DFT results

MgCdSn2O6 (magnesium cadmium tin oxide) (R3), +2% biaxial strain in the (0001) plane
functional: GGA-PBEsol
calculated band gap: 1.5 eV

ScAlN2 (scandium aluminum nitride) (R-3m), R-3m order with 38% unlike pairs
functional: LDA
calculated band gap: 0.4 eV

Ca5OS4 (I4/mmm)
functional: GGA-PBEsol
calculated band gap: 2.0 eV

KCO2 (Pbam)
functional: r²SCAN
calculated band gap: 3.2 eV

La2LuAl3O9 (lanthanum lutetium aluminum oxide) (Cmmm), at 1.5 GPa
functional: GGA-PBE
calculated band gap: 3.3 eV

AuAlSSe (R3m)
functional: PBE+D4
calculated band gap: 0.0 eV

TlSbTe2 (R-3m)
functional: revPBE
calculated band gap: 0.2 eV

HfTiO4 (hafnium titanium oxide) (I-4m2), +1% biaxial strain in the (110) plane
functional: LDA
calculated band gap: 2.3 eV
experimental value: HfTiO4 (orthorhombic, Pbcn): optical gap 3.42 eV (film, as deposited, indirect allowed transition, XPS Hf:Ti 0.48:0.52, optical absorption)

SrTiO3 (strontium titanium oxide) (R3m)
functional: GW (G₀W₀@PBE)
calculated band gap: 3.5 eV
experimental value: SrTiO3 (cubic perovskite): band gap 3.3 eV (stated as direct at zone centre)

CuScO2 (copper scandium oxide) (R-3m), on the lattice of CuInO2
functional: GW (G₀W₀@PBE)
calculated band gap: 3.4 eV
experimental value: unstrained CuScO2 (3-layer polytype, R-3m): optical gap 3.88 eV (powder, UV-vis absorption spectra)

LiF (lithium fluoride) (Fm-3m)
functional: LDA
calculated band gap: 9.2 eV
experimental value: band gap 13.6 eV (NaCl structure)

α-Si3N4 (P31c), +0.5% biaxial strain in the (0001) plane
functional: GGA-PBEsol
calculated band gap: 4.4 eV
experimental value: unstrained Si3N4 (P31c): optical gap 5.6 eV (powder, diffuse reflectance edge)

γ-Nb4N3 (I4/mmm), +2% biaxial strain in the (100) plane
functional: GGA-PBEsol
calculated band gap: 0.0 eV
experimental value: unstrained NbN0.75 (alloy): band gap 0 eV (metallic, no gap)

MnPtNi2 intermetallic (Pmmm), +1% uniaxial strain along [001]
functional: LDA
calculated band gap: 0.0 eV

YSc2Ga2N5 (yttrium scandium gallium nitride) (R-3m)
functional: r²SCAN
calculated band gap: 1.4 eV

MgZnGeO4 (I212121)
functional: HSE06@PBE
calculated band gap: 4.2 eV

matlockite-type BiOBr, +2.4% biaxial strain in the (001) plane
functional: PBE+D3(BJ)
calculated band gap: 1.9 eV
experimental value: unstrained BiOBr (matlockite (PbFCl type), P4/nmm): band gap 2.8 eV (approximate)

W2Re intermetallic (Fmmm), +2% biaxial strain in the (001) plane, other dimensions held
functional: TPSS
calculated band gap: 0.0 eV

BaSrF2Cl2 (Imma), +1% uniaxial strain along [010], other dimensions held
functional: HSE06@PBE
calculated band gap: 7.1 eV

BaRuO3 (barium ruthenium oxide) (Cmmm), on the lattice of SrRuO3
functional: HSEsol
calculated band gap: 0.0 eV

trigonal Se, -0.8% biaxial strain in the (10-10) plane
functional: HSE
calculated band gap: 1.1 eV
experimental value: unstrained Se (P3121): band gap 1.74 eV

Ba2ZrTiO6 (P4/mmm)
functional: r²SCAN
calculated band gap: 2.7 eV
experimental value: Ba2ZrTiO6 (alloy, Pm-3m): band gap 3.3 eV (diffuse reflectance)

NbW2 intermetallic (P-3m1)
functional: revPBE
calculated band gap: 0.0 eV

InSb, sheet
functional: GGA-PBE
calculated band gap: 0.0 eV